{"formula": "laitakarite (Bi4Se3)", "case": "neutral missing Bi atom (next to 6 Se), 28-atom cell", "xc": "PBE+D3(BJ)", "remark": "doubtful: the moment doesn't fit the electron count, so bands are partly filled on this k-mesh", "total spin magnetic moment of the cell [Bohr magnetons]": 0.633, "largest local spin magnetic moment μ_spin [Bohr magnetons]": 0.050}
{"formula": "As4CaFe4Sr", "sg": "#65", "xc": "PBE", "ρ_calc [g/cc]": 6.140, "mean distance to the closest neighbouring atom [Å]": 2.501, "a-axis lattice constant [Å]": 5.637, "b-axis lattice constant [Å]": 11.07, "unit cell dimension c [Å]": 5.639, "Sr–neighbour distance averaged over the 22 closest atoms [Å]": 3.501}
{"formula": "Ta4MoWC2N4", "sg": "Cm", "xc": "PET-OMat-S (machine-learned potential)", "GH [GPa]": 226.1, "E_Hill [GPa]": 557.7, "highest phonon frequency at q = 0 for the cell used in the calculation [cm-1]": 678.6, "ΔE_mix vs. Amm2 Ta2WCN2 and Amm2 Ta2MoCN2 [meV/atom]": -1.704}
{"formula": "Li2NbO6Ta", "sg": "#146", "case": "Li-site Hg (site 1 of 2), 1 in 8", "xc": "PBEsol", "remark": "doubtful", "total spin magnetic moment of the cell [Bohr magnetons]": 0.325, "largest local spin magnetic moment μ_spin [Bohr magnetons]": 0.074}
{"formula": "C", "sg": "#166", "case": "2D sheet, 4 layers", "xc": "rVV10", "calculated bandgap [eV]": 0.0, "measured": "C (graphene): band gap = 0.5 eV (monolayer, film, epitaxial layer periodically bonded to SiC substrate, grown at 1360 C; not free-standing graphene, angle-resolved photoemission)"}
{"formula": "paraguanajuatite (Bi2Se3)", "case": "2D sheet, 1 layer", "xc": "r2SCAN+D3(BJ)", "cleavage energy Ecl [J/m^2]": 0.3}
{"formula": "AsSb", "sg": "#160", "case": "(11-20) face, 6.1 Å film", "xc": "LDA", "E_vac − E_VBM [eV]": 4.9}
{"formula": "GeS2Sb2Te2", "sg": "#160", "case": "Sb-site Mg (next to 3 S and 3 Te), 1 in 8", "xc": "rev-vdW-DF2", "substitutional energy [eV]": -1.8}
{"formula": "zinc-blende CTi", "xc": "LDA", "a-axis lattice constant [Å]": 4.652}
{"formula": "cristobalite-type BAsO4", "sg": "I-4", "xc": "PBE", "a-axis lattice constant [Å]": 4.588, "unit cell dimension c [Å]": 6.873, "measured": "a = 4.466, c = 6.814 Å (diffraction)"}
{"formula": "Se2Si", "sg": "#122", "xc": "PBE", "a-axis lattice constant [Å]": 5.980, "unit cell dimension c [Å]": 9.210, "ρ_calc [g/cc]": 3.752, "mean distance to the closest neighbouring atom [Å]": 2.312, "minimum atomic pair distance r_min [Å]": 2.312, "measured": "Se2Si (phase not stated): density = 3.665 g/cm³"}
{"formula": "HfO16Si4Sn2Zr", "sg": "#115", "xc": "PBE", "ΔEf [eV per atom]": -2.6}
{"formula": "O2Ti(B)", "sg": "#12", "case": "(001) face, 6.3 Å film", "xc": "PBEsol", "E_vac − E_VBM [eV]": 6.9, "measured": "TiO2 (P42/mnm): ionisation energy = 7.36 eV (single crystal, (001) face, photoelectron spectroscopy)"}
{"formula": "GeSnTe2", "sg": "#8", "case": "(010) face, 8.6 Å film", "xc": "LDA", "calculated minimum direct band gap [eV]": 0.643}
{"formula": "Si2CGe", "sg": "P3m1", "xc": "PBE+D3(BJ)", "electronic DOS in a window of about ±0.4 eV centered on the Fermi energy [states/eV per atom]": 0.225}
{"formula": "Ge3SSe3Sn", "sg": "#160", "xc": "rev-vdW-DF2", "ΔEf [eV per atom]": -0.3}
{"formula": "B2CoFe2Ni", "sg": "#42", "xc": "PBEsol", "a-axis lattice constant [Å]": 4.148, "b-axis lattice constant [Å]": 6.930, "unit cell dimension c [Å]": 7.131}
{"formula": "BCo", "sg": "#62", "case": "(001) face, 7.8 Å film", "xc": "PBEsol", "workfunction [eV]": 5.2}
{"formula": "K3Na3O8Sb2", "sg": "#3", "xc": "HSE06@PBE", "calculated bandgap [eV]": 3.7}
{"formula": "NiAs-type PtSn", "sg": "#194", "case": "(10-10) face, 10.7 Å film", "xc": "PBEsol", "surface energy [J/m^2]": 1.1}
{"formula": "Ga3InSSe3", "sg": "#156", "case": "Ga-site Cd (site 1 of 3), 16.7% Cd", "xc": "PBE+rVV10L", "remark": "doubtful", "total spin magnetic moment of the cell [Bohr magnetons]": 0.128, "largest local spin magnetic moment μ_spin [Bohr magnetons]": 0.072}
{"formula": "ThGaSi", "sg": "I-4m2", "case": "(100) surface, 6.2 Å film", "xc": "r2SCAN+D3(BJ)-ATM", "workfunction [eV]": 3.8}
{"formula": "FeNi3", "sg": "#139", "xc": "PBEsol", "magnetic moment per atom [μ_B/atom]": 1.2, "measured": "FeNi3 (Pm-3m): saturation moment per atom = 1.183 μB (magnetic induction)"}
{"formula": "O8Si3Sn", "sg": "#65", "case": "Si-site Ge (site 2 of 2), 1 in 6", "xc": "LDA", "calculated maximum bandgap in the neighbourhood of the Fermi energy [eV]": 2.945, "calculated electronic gap between occupied and empty levels [eV]": 2.945}
{"formula": "FeLiSSe", "sg": "#156", "xc": "r²SCAN", "ΔEf [eV per atom]": -0.4}
{"formula": "AlGa2N3", "sg": "#156", "case": "(11-20) face, 8.0 Å film", "xc": "RPBE", "electron affinity χ [eV]": 3.8}
{"formula": "AuCu3-type YSn3", "sg": "Pm-3m", "case": "(111) surface, 8.0 Å film", "xc": "LDA", "workfunction [eV]": 4.4}
{"formula": "CNTaTi", "sg": "#123", "case": "Ti-site Hf, 1 in 8", "xc": "PBE", "electronic DOS in a window of about ±0.4 eV centered on the Fermi energy [states/eV per atom]": 0.353}
{"formula": "demicheleite-(I) (BiSI)", "sg": "Pnma", "case": "(010) surface, 8.3 Å film", "xc": "PBEsol", "mean distance to the closest neighbouring atom [Å]": 2.688, "slab thickness between the outermost nuclei [Å]": 6.722, "minimum atomic pair distance r_min [Å]": 2.528}
{"formula": "Fe3Mn2", "sg": "#69", "case": "(010) face, 7.8 Å film", "xc": "PBEsol", "electronic DOS in a window of about ±0.2 eV centered on the Fermi energy [states/eV per atom]": 1.390, "degree of spin polarisation around EF [%]": 27.05, "largest local spin magnetic moment μ_spin [Bohr magnetons]": 2.431}
{"formula": "LiSb", "sg": "#123", "case": "neutral H at an interstitial site, 32-atom cell", "xc": "LDA", "remark": "doubtful", "electronic DOS in a window of about ±0.4 eV centered on the Fermi energy [states/eV per atom]": 0.308}
{"formula": "Co2Si3TaZr2", "sg": "#36", "xc": "PBE", "electronic DOS in a window of about ±0.4 eV centered on the Fermi energy [states/eV per atom]": 0.647}